formula; symmetry; system; experiment; functional; remark; result
MnHfAs2O8; I-4m2; neutral O vacancy (2-fold site), 36-atom cell; -; PBEsol+DMFT; not the ground state; "largest local d moment surviving at long times in the paramagnet 4.855 μ_B; maximum equal-time d-shell moment 4.869 μ_B"
HfCoNiIn; F-43m; (110) surface, 6.6 Å film; -; HSEsol; -; theoretical E_gap 0.00 eV
CsTlO2; R-3m; (11-20) surface, 3.5 Å film; -; HSE06; -; "average nearest-neighbour interatomic distance 2.272 Å; distance between the top and bottom atomic planes of the slab 2.682 Å; shortest interatomic contact 2.044 Å"
AsTe; Fm3̄m, no. 225; -; -; optB88-vdW; -; cell volume per atom 26.5 Å^3/atom
NiCu6Zn; P4/mmm; neutral C interstitial, 32-atom cell; -; PBEsol; -; DOS within ~0.4 eV of E_F 0.344 states/eV per atom
Y5HfP6; C2/m; (010) surface, 5.9 Å film; -; LDA; -; DOS within ~0.2 eV of E_F 0.412 states/eV per atom
Ca2AgN; Cmcm; -; -; LDA; doubtful: it includes the strain energy of another functional's geometry; formation energy -0.80 eV atom⁻¹
manganese distannide; I4/mcm, no. 140; -; volume 19.94 Å³/atom (157 K, diffraction); MACE-MPA-0 (machine-learned potential); -; cell volume per atom 20.2 Å^3/atom
MoBiO₄; Pnc2, no. 30; (010) slab, 5.4 Å thick; -; HSE06; -; largest single-site spin moment (m_max) 0.732 μ_B
MgZn₃W₄O₁₆; P2, no. 3; V_O⁰ center (site 1 of 8), 24-atom supercell; -; HLE16; -; "total spin magnetic moment of the cell 2 μ_B; largest single-site spin moment (m_max) 1.546 μ_B"
BeZn₃SeTe₃; Cm, no. 8; -; -; r²SCAN; -; formation energy -0.58 eV atom⁻¹
CaNb3O8; Cm; neutral Nb interstitial, 36-atom cell, from the pure elements; -; HSE06; doubtful: it includes the strain energy of another functional's geometry; formation energy 2.10 eV
MgAuIn; F4̄3m, no. 216; Cd_In center, 1 out of 16; -; OFR2; doubtful; DOS within ~0.4 eV of E_F 0.433 states/eV per atom
Ti₂NbAl₉; Immm, no. 71; (001) slab, 17.2 Å thick; -; HSE12s; doubtful: it includes the strain energy of another functional's geometry; surface energy γ 2.02 J m⁻²
K₂NbCl₂Br₄; C2/m, no. 12; (001) slab, 5.9 Å thick; -; r²SCAN; -; DOS within ~0.2 eV of E_F 1.147 states/eV per atom
B3N2As; R32; -; -; rVV10; -; "elastic stiffness constant C33 29.89 GPa; elastic stiffness constant C44 1.36 GPa; ν_VRH 0.243"
WMo₂S₆; Cm, no. 8; V_Mo⁰ center, relative to the pure elements, supercell of 36 atoms; -; HSE06+D3(BJ); doubtful: it includes the strain energy of another functional's geometry; formation energy 8.10 eV
Ni₂AgCuIn₈; P422, no. 89; (110) slab, 13.9 Å thick; -; HISS; -; work function Φ 4.58 eV
Mg₂AuAg; Fm3̄m, no. 225; Cd_Au center, 1 out of 16; -; r2SCAN+D3(BJ); doubtful; substitution energy 1.21 eV
SnSi4; Imm2; -; -; r²SCAN; -; cell volume per atom 22.6 Å^3/atom
RhCo; C2/m; -; -; r²SCAN; -; "DOS within ~0.2 eV of E_F 1.053 states/eV per atom; avg. Fermi velocity v_F 3.349 10⁵ m/s; spin polarization near the Fermi level -42.26 %; largest single-site spin moment (m_max) 2.086 μ_B"
AsTe2; P-3m1; -; -; PBEsol+D3(BJ); doubtful: it includes the strain energy of another functional's geometry; formation energy 0.03 eV atom⁻¹
silicon dioxide; C2/m, no. 12; -; SiO2 (quartz, P3121): band gap 9.0 eV (approximate); HSE06; -; "theoretical largest spacing between adjacent energy levels near the Fermi level 7.336 eV; theoretical HOMO-LUMO gap 7.336 eV"
Ni₆BSi₂; P31m, no. 157; Ga_Si center, 1 out of 6; -; HSE06; -; DOS within ~0.4 eV of E_F 0.310 states/eV per atom